Zn2TeO5 (C2/c) / HSE06+D3 / energy of formation -1.30 eV per atom
Bi3 O3 S1 (R$\bar{3}$) / r2SCAN / energy of formation -0.93 eV per atom
AuGe32Si31 (P-43m) / r2SCAN / energy of formation 0.04 eV per atom
Cu2 Se3 Si1 Te1 Zn1 (Cm) / HSE06+D3 / energy of formation -0.42 eV per atom
N4 Ti1 Y5 (C2/m) / r2SCAN / energy of formation -1.40 eV per atom
BaSrCuSi (R3m) / PBEsol / energy of formation -0.31 eV per atom
Li1 O8 Ti4 (Cm) / r2SCAN / energy of formation -3.18 eV per atom
α-Mg$_2$C$_3$ / r2SCAN / energy of formation 0.06 eV per atom [observed: formation enthalpy = 79.5 kJ/mol (quoted from the NIST-JANAF tables)]
Ruddlesden-Popper Sr$_2$IrO$_4$ / r2SCAN+rVV10 / energy of formation -2.25 eV per atom
Ge6 Os7 Zr4 (Im$\bar{3}$m) / r2SCAN / energy of formation -0.53 eV per atom
Ca2 Cd1 Te3 (Pnma) / r2SCAN / energy of formation -1.31 eV per atom
Mo1 Pb1 Ti2 (P4/mmm) / r2SCAN / energy of formation -0.15 eV per atom
La4 O4 Sb3 (I4/mmm) / r2SCAN+rVV10 / energy of formation -2.71 eV per atom
CaSnO3 (Cmcm) / r2SCAN+rVV10 / energy of formation -2.55 eV per atom
Bi2 In4 Te9 (P2$_1$/m) / HSE06+D3 / energy of formation -0.29 eV per atom
Ge1 Sm1 Ti1 (I4/mmm) / r2SCAN / energy of formation -0.79 eV per atom
Mo1 Zn5 (Cmmm) / r2SCAN / energy of formation 0.00 eV per atom
Al36 C1 P36 (P3m1), no spin / r2SCAN / energy of formation -0.39 eV per atom
O32 Sc1 Sr23 Zr4 (Cmmm) / r2SCAN0 / energy of formation -3.14 eV per atom
Cu1 In1 Mg2 Se4 (I$\bar{4}$2m) / r2SCAN+rVV10 / energy of formation -0.97 eV per atom
chalcopyrite AgGaSe$_2$ (I$\bar{4}$2d) / r2SCAN / energy of formation -0.54 eV per atom [observed: formation enthalpy = -239.4 kJ/mol (298 K, EMF)]
orthorhombic perovskite BaPbO$_3$ / r2SCAN / energy of formation -1.92 eV per atom
ordered Ga$_{0.25}$Al$_{0.75}$N (Cm) / r2SCAN / energy of formation -1.38 eV per atom
Cr1 Mo1 Nb2 (Immm) / r2SCAN / energy of formation 0.12 eV per atom